{"formula": "monoclinic ordered Zr0.25Ti0.75O2", "sg": "P2/m, no. 10", "xc": "GW (G0W0 from PBE)", "computed smallest direct gap [eV]": 3.462}
{"formula": "monoclinic magnesium zinc cadmium oxide (Mg4ZnCdO6)", "sg": "Pm, no. 6", "xc": "PBE0", "computed smallest direct gap [eV]": 4.888}
{"formula": "orthorhombic TiBaO3", "xc": "DFT-LDA", "computed smallest direct gap [eV]": 2.474, "experiment": "TiBaO3 (tetragonal, P4mm): smallest direct gap = 3.05 eV (single crystal, 298 K, from k^2 extrapolation, optical absorption edge)"}
{"formula": "AsGa4AlN6", "sg": "P3m1", "xc": "r²SCAN", "computed smallest direct gap [eV]": 0.865}
{"formula": "hexagonal GaInSSe", "sg": "P-6m2, no. 187", "case": "-2% biaxial strain in the (0001) plane", "xc": "r²SCAN+rVV10", "computed smallest direct gap [eV]": 1.417}
{"formula": "rhombohedral scandium bismuth gallium oxide (ScBi2GaO6)", "sg": "R3, no. 146", "xc": "DFT-LDA", "computed smallest direct gap [eV]": 3.091}
{"formula": "tetragonal tin zinc sulfide (Sn4ZnS5)", "sg": "I4/mmm, no. 139", "case": "on the lattice of Sn4ZnSe5", "xc": "HSE", "computed smallest direct gap [eV]": 1.620}
{"formula": "trigonal ordered Si0.5Ge0.5", "sg": "P3m1, no. 156", "xc": "HSE", "computed smallest direct gap [eV]": 1.584}
{"formula": "rutile HfO2", "sg": "P42/mnm, no. 136", "case": "+3% uniaxial strain along [110], other dimensions held", "xc": "HSE06@PBE", "computed smallest direct gap [eV]": 5.719, "experiment": "unstrained HfO2 (phase not stated): smallest direct gap = 5.9 eV"}
{"formula": "trigonal magnesium zinc oxide (MgZn2O3)", "sg": "P3m1, no. 156", "case": "+1.5% biaxial strain in the (0001) plane", "xc": "HSE06@PBE", "computed smallest direct gap [eV]": 2.896, "experiment": "MgZn2O3 (alloy, P63mc): band gap = 3.99 eV (film, optical transmission)"}
{"formula": "monoclinic SnK2Cl6", "case": "+1.6% biaxial strain in the (010) plane", "xc": "TASK", "computed smallest direct gap [eV]": 4.136}
{"formula": "Al2CO", "sg": "P-6m2", "xc": "HSE", "computed smallest direct gap [eV]": 3.022}
{"formula": "tetragonal GaIn2BAs4", "sg": "I-4, no. 82", "case": "+1% biaxial strain in the (100) plane", "xc": "HSE06@PBE", "computed smallest direct gap [eV]": 0.987}
{"formula": "Al2PAs", "sg": "P3m1", "xc": "GGA-PBEsol", "computed smallest direct gap [eV]": 2.041}
{"formula": "rhombohedral PI3", "sg": "R-3, no. 148", "xc": "r²SCAN+rVV10", "computed smallest direct gap [eV]": 2.275}
{"formula": "orthorhombic TiBaTe2H2", "sg": "Pmm2, no. 25", "case": "+1.5% biaxial strain in the (100) plane", "xc": "HSE03", "computed smallest direct gap [eV]": 0.409}
{"formula": "boehmite (HAlO2)", "sg": "Cmc21, no. 36", "case": "+1.6% biaxial strain in the (010) plane", "xc": "HSE06@PBE", "computed smallest direct gap [eV]": 7.128}
{"formula": "zinc blende InN", "xc": "HSEsol", "computed smallest direct gap [eV]": 0.481, "experiment": "band gap = 0.61 eV (zincblende, direct)"}
{"formula": "monoclinic Zn3P2O8", "sg": "C2/c, no. 15", "xc": "GGA-PBE", "computed smallest direct gap [eV]": 3.420}
{"formula": "BAs", "case": "2D sheet", "xc": "GGA-PBEsol", "computed smallest direct gap [eV]": 0.748}
{"formula": "CuPt-ordered Ga0.5Al0.5As", "xc": "GW (G0W0 from PBE)", "computed smallest direct gap [eV]": 1.737}
{"formula": "trigonal platinum sulfide (PtS2)", "sg": "P-3m1, no. 164", "case": "+1% uniaxial strain along [1-100]", "xc": "optB88-vdW", "computed smallest direct gap [eV]": 0.722}
{"formula": "tetragonal Rb3CsH2Br2", "sg": "I4/mmm, no. 139", "xc": "HSE06@PBE", "computed smallest direct gap [eV]": 3.898}
{"formula": "monoclinic ordered Mg0.25Zn0.75S", "sg": "Pm, no. 6", "case": "-2.4% uniaxial strain along [010]", "xc": "HSE06@PBE", "computed smallest direct gap [eV]": 3.521, "experiment": "Mg0.25Zn0.75S (alloy, P63mc): band gap = 3.95 eV (film, 300 K, optical transmission)"}
{"formula": "trigonal MoWS2Se2", "sg": "P3m1, no. 156", "case": "+4.5% biaxial strain in the (0001) plane, other dimensions held", "xc": "PBE0@PBE", "computed smallest direct gap [eV]": 2.313, "experiment": "MoWS2Se2 (alloy, P63/mmc): optical gap = 1.74 eV (nanostructure, UV-Vis absorbance)"}
{"formula": "CaIrO3-type Ga2O3", "sg": "Cmcm, no. 63", "xc": "PBE0@PBE", "computed smallest direct gap [eV]": 3.440, "experiment": "Ga2O3 (β, monoclinic, C2/m): smallest direct gap = 4.76 eV"}
{"formula": "monoclinic tin oxide (SnO2)", "sg": "C2, no. 5", "xc": "DFT-LDA", "computed smallest direct gap [eV]": 2.138, "experiment": "SnO2 (rutile, P42/mnm): band gap = 3.7 eV"}
{"formula": "trigonal cesium copper scandium chloride (Cs2CuScCl6)", "sg": "P-3m1, no. 164", "xc": "B3LYP", "computed smallest direct gap [eV]": 3.848}
{"formula": "rock salt LiCl", "xc": "HSE", "computed smallest direct gap [eV]": 7.592, "experiment": "band gap = 9.4 eV (NaCl structure)"}
{"formula": "orthorhombic CSi3O8", "sg": "Cmmm, no. 65", "xc": "HSE06@PBE", "computed smallest direct gap [eV]": 4.146}
{"formula": "monoclinic ordered Ge0.5Sn0.5O", "sg": "P21/m, no. 11", "xc": "HSE06@PBE", "computed smallest direct gap [eV]": 2.882}
{"formula": "tetragonal Ti2La3N3O4", "sg": "I-4m2, no. 119", "xc": "HSE03", "computed smallest direct gap [eV]": 2.049}